formula; space group; system; method; remark; result; lab value
Ba3RhO6; C2/m; -; HSE; not the ground state; maximum local spin moment 1.509 μ_B; -
Fe2AlSi2; P-3m1; -; MACE-MPA-0 (machine-learned potential); -; cell volume per atom 13 Å³ per atom; -
MgTe (magnesium telluride); R3m; -; PET-OMAD-S (machine-learned potential); -; B_0 38 GPa; -
MgCd3O4; P-43m; +1.5% uniaxial strain along [110], other dimensions held; HSE; -; "average nearest-neighbor distance 2.076 Å; d_min(O–first shell) 1.997 Å; first-shell O bond distance (max.) 2.207 Å"; -
Mg4IrCu; I422; at 2.5 GPa; HISS; -; wavenumber of the lowest-lying optical phonon at the Brillouin zone centre (negative if imaginary) 108.6 cm⁻¹; -
Ba3Hf2PbO9; P-3m1; -; SevenNet-0 (machine-learned potential); -; wavenumber of the lowest-lying optical phonon at the Brillouin zone centre (negative if imaginary) 77.15 cm⁻¹; -
In2GaAl3Se3S3; P31m; -; HSE06+D3; -; cell volume per atom 25 Å³ per atom; -
AgBiOSe; P4/nmm; -; MACE-MPA-0+D3(BJ) (machine-learned potential); -; wavenumber of the lowest-lying optical phonon at the Brillouin zone centre (negative if imaginary) 40.63 cm⁻¹; -
A15 Ta3Au; Pm-3n; -0.5% uniaxial strain along [001]; GGA-PBEsol; -; wavenumber of the lowest-lying optical phonon at the Brillouin zone centre (negative if imaginary) 73.16 cm⁻¹; -
Ta4Mo; C2/m; -; SOGGA; -; cell volume per atom 17 Å³ per atom; -
K2ThCu2S4; C2/m; -; r²SCAN; -; calculated energy band gap 1.3 eV; band gap = 2.17 eV (optical measurement)
ZrMo5; P4/mmm; -; PET-OMat-S (machine-learned potential); -; cell volume per atom 17 Å³ per atom; -
Li2SnSTe2; P3m1; -; rev-vdW-DF2; without LO-TO splitting; highest optical phonon frequency at Γ 266 cm⁻¹; -
PdSe2Br6; P-1; at 3 GPa; rVV10; -; calculated minimum direct energy gap 0.905 eV; -
AlB3N4; P-4m2; at 12 GPa; DD-r2SCANH; -; calculated energy band gap 5.5 eV; -
RhCdIn; Imma; -; HSE03; -; calculated energy band gap 0.0 eV; -
PdO2F; C2221; -; LDA; -; cell volume per atom 11 Å³ per atom; -
MnGa2Se4; I-4; -2.4% biaxial strain in the (001) plane; mBJ; -; maximum local spin moment 4.233 μ_B; unstrained MnGa2Se4 (I-4): ordered moment = 4.8 μB (for Mn, neutron powder diffraction at 4.2 and 3 K)
VTiSiC3; P3m1; +1.2% shear strain between [11-20] and [1-100]; GGA-PBEsol; -; "N(E) within ~0.2 eV of E_F 0.430 states/eV per atom; E_strained − E_unstrained 0.512 meV per atom; shear stress τ 1.211 GPa"; -
K2NaInI4; P2/m; -; r²SCAN; -; formation energy per atom -1.5 eV per atom; -
LaAgBi2; P4/nmm; -; r²SCAN; -; cell volume per atom 29 Å³ per atom; -
ordered Mo0.75W0.25S3; P4; -; LDA; doubtful: it includes the strain energy of another functional's geometry; formation energy per atom -0.5 eV per atom; -
LiNi2IO6; R3; -; SevenNet-0 (machine-learned potential); -; "C44 28.85 GPa; Poisson's ratio (Voigt–Reuss–Hill average) 0.273; polycrystalline P-wave velocity 4.939 km s⁻¹; transverse acoustic velocity v_T in polycrystalline form 2.762 km s⁻¹; Debye temperature Θ_D from the average sound velocity 412.5 K"; -
ScAg3As2O8; C2/m; at 6 GPa; HSE; -; "lattice parameter a 8.959 Å; unit-cell edge length b 5.647 Å; lattice parameter c 7.096 Å; crystal density 5.992 g/cm^3; average nearest-neighbor distance 1.819 Å; d_min(Sc–first shell) 2.082 Å"; -